DFT results

## Ti3Co2Li3 (space group P-62m)
PBEsol results
volume: 14.2 Å³ per atom

## chalcopyrite CuInS2 (space group I-42d), Cr substituting for In, 1 in 8
r2SCAN+rVV10 results
remark: doubtful: it includes the strain energy of another functional's geometry
substitution energy: 0.34 eV

## Ba3Ru2O8 (space group R-3m)
HSE06 results
highest spin moment of any atom: 0.600 μ_B

## trigonal Mg2CaAsSb(11-20) slab (space group P3m1, #156), thickness t = 13.5 Å
PBEsol results
calculated energy gap: 1.01 eV

## tetragonal Al3InZn4Sr2 (space group P-4m2, #115), neutral missing Al atom (VAl) (4-fold site), 30-atom cell, μi = μi(pure element)
BEEF-vdW results
remark: doubtful: it includes the strain energy of another functional's geometry
energy of formation: 1.01 eV

## tetragonal CoIrGe4(101) slab (space group P4/mmm, #123), thickness t = 10.0 Å
MACE-MPA-0 (machine-learned potential) results
surface energy γ: 0.91 J/m^2

## monoclinic CuSe2Cl (space group P2_1/c, #14), two-dimensional crystal, layer count 5
HISS+SOC results
effective mass of electrons: 0.99 m₀

## rhombohedral ordered ScSe0.5S0.5(11-20) slab (space group R3m, #160), thickness t = 10.9 Å
HSE06 results
calculated energy gap: 0.00 eV

## WV2O6 (space group P42/mnm)
r2SCAN results
electronic density of states near the Fermi level (within about 0.4 eV): 0.366 states/eV per atom
spin polarization P close to the Fermi level: 99.19 %
highest spin moment of any atom: 1.566 μ_B
observed: ordered moment = 0.9 μB (for V, neutron powder diffraction)

## monoclinic ordered ZrS1.75Se0.25 (space group Cm, #8), two-dimensional crystal, layer count 3
TASK results
effective mass of electrons: 0.54 m₀

## Ca4Pd3Sb8 (space group P-4m2)
r2SCAN results
electronic density of states near the Fermi level (within about 0.4 eV): 0.585 states/eV per atom

## InGa2As3 (space group C2221), Cd substituting for Ga (site 1 of 2), 1 in 8
r2SCAN results
unit-cell parameter a: 5.852 Å
b-axis length: 17.49 Å
unit-cell parameter c: 5.847 Å
average distance from the dopant site to its 4 nearest neighbors: 2.605 Å
relative variation of the volume per atom: 1.625 %

## tetragonal SnCuPdPt (space group I-4m2, #119), Co substituting for Pt (CoPt), 1/8 substitution
r2SCAN results
electronic density of states near the Fermi level (within about 0.4 eV): 0.364 states/eV per atom

## Ga4AlP3Sb2 (space group Cm), (010) surface, 8.1 Å film
HSEsol+SOC results
conduction band minimum below the vacuum level: 3.95 eV

## cubic Fe4TiMg (space group F-43m, #216), Zr substituting for Ti (ZrTi), 1/4 substitution
r2SCAN+rVV10 results
remark: doubtful
electronic density of states near the Fermi level (within about 0.4 eV): 0.777 states/eV per atom
spin polarization P close to the Fermi level: -49.21 %
total spin magnetic moment of the cell: 30.54 μ_B
highest spin moment of any atom: 2.506 μ_B

## orthorhombic Ga2MgCa5 (space group Fmmm, #69), neutral missing Mg atom (VMg), 32-atom cell, μi = μi(pure element)
MACE-MPA-0 (machine-learned potential) results
energy of formation: 0.48 eV